First-principles data

PrB6 in Pm-3m by r2SCAN-L -> mean atomic volume 10.1 A^3/atom [observed: volume 10.00 Å³/atom (diffraction)]
3R-LaCuO2 by SCAN -> mean atomic volume 17.9 A^3/atom [observed: volume 18.10 Å³/atom (diffraction)]
cubic Laves phase CePt2 by LAK -> mean atomic volume 20.5 A^3/atom
CdSiO3 in P21/c by AM05 -> mean atomic volume 12.8 A^3/atom [observed: volume 12.62 Å³/atom (293 K, diffraction)]
Pt2B in P63/mmc by DFT (PBEsol) -> mean atomic volume 12.6 A^3/atom
spinel Yb2CdS4 by rVV10 -> mean atomic volume 25.2 A^3/atom [observed: volume 24.24 Å³/atom (diffraction)]
1T-TiSe2 by revPBE+D3 -> mean atomic volume 19.7 A^3/atom [observed: volume 21.60 Å³/atom (diffraction)]
β-LiAl by r2SCAN0 -> mean atomic volume 15.8 A^3/atom
vacancy-ordered double perovskite Cs2TeBr6 by revPBE -> mean atomic volume 46.5 A^3/atom [observed: volume 35.71 Å³/atom (diffraction)]
VCo3 in P63/mmc by revPBE -> mean atomic volume 11.0 A^3/atom [observed: VCo3 (P6/mmm): volume 11.21 Å³/atom (diffraction)]
Nowotny–Juza LiCdP by HSE06 hybrid DFT -> mean atomic volume 18.8 A^3/atom
L21 Co2MnSn by r2SCAN+D3 -> mean atomic volume 13.0 A^3/atom [observed: volume 13.57 Å³/atom (diffraction)]